Computed values

Crystal & Symmetry & Case & Theory & Remark & Cell volume per atom [Å^3/atom] & measured \\
\hline
Ga & Cmcm, No. 63 & - & CHGNet 0.3.0 (machine-learned potential) & doubtful: it relaxed to a cell whose proportions differ from the given one's by over 8% & 19.9 & volume 18.68 Å³/atom (257 K, diffraction) \\
ordered Mg0.5Zn0.5NaF3 & Fm-3m, No. 225 & - & hybrid DFT (HSE06) & - & 12.4 & - \\
NaLiTiTeO6 & R3, No. 146 & - & DFT-PBEsol & - & 11.9 & - \\
Mg2Hf2Ti & I4/mmm & - & DFT-PBEsol & - & 20.7 & - \\
ordered CdSe0.5S0.25Te0.25 & Pm, No. 6 & - & DFT-PBEsol & - & 28.6 & - \\
AgSO4 & I-4, No. 82 & - & MACE-MPA-0 (machine-learned potential) & doubtful: it relaxed to a cell whose proportions differ from the given one's by over 8% & 15.8 & - \\
ordered Zr1.5Hf0.5Cu & P4/mmm, No. 123 & - & PET-OMat-S (machine-learned potential) & - & 19.1 & - \\
PbSc2SnO6 & R3, No. 146 & - & DFT-PBEsol & - & 12.9 & - \\
Ni3Ag & Pm-3m & - & SevenNet-0 (machine-learned potential) & - & 12.6 & - \\
AuN2Te & P-1 & - & r²SCAN+D3(BJ) & - & 26.1 & - \\
GaAl2Sb3 & Imm2, No. 44 & - & DFT (r2SCAN) & - & 29.3 & - \\
stannite Cu2HgSnSe4 & I-42m, No. 121 & - & DFT (r2SCAN) & - & 24.7 & volume 24.25 Å³/atom (diffraction) \\
CsNO2 & Cm, No. 8 & - & PBEsol+D3(BJ) & - & 22.1 & - \\
Cu5Al & F-43m, No. 216 & - & WC & - & 12.6 & - \\
Sr2SiO4 & I4/mmm & - & rigid-ion Morse (force field) & - & 12.5 & - \\
Zr3In & P6_3/mmc, No. 194 & - & PET-OMat-S (machine-learned potential) & - & 22.5 & Zr3In (Pm-3m): volume 22.18 Å³/atom (diffraction) \\
NiSiGe & F-43m & - & PET-OMat-S (machine-learned potential) & - & 14.5 & - \\
WP4 & C2/m, No. 12 & - & PET-OMat-S (machine-learned potential) & - & 16.5 & - \\
Y2Sc2AlN5 & R3m, No. 160 & - & hybrid DFT (HSE06) & - & 11.9 & - \\
OsHBr6 & C2/m, No. 12 & at 4 GPa & r²SCAN+D3(BJ) & - & 22.8 & - \\
Hf3TaCN3 & Pm-3m & - & DFT (LDA) & - & 11.1 & - \\
Mo2WSe6 & Cm, No. 8 & at 0.5 GPa & r²SCAN+D3(BJ) & - & 20.3 & - \\
NbRhAg2 & P4/mmm, No. 123 & - & PET-OMAD-S (machine-learned potential) & - & 16.1 & - \\
Hg3STeSe & Cc, No. 9 & - & B3PW91 & - & 30.5 & - \\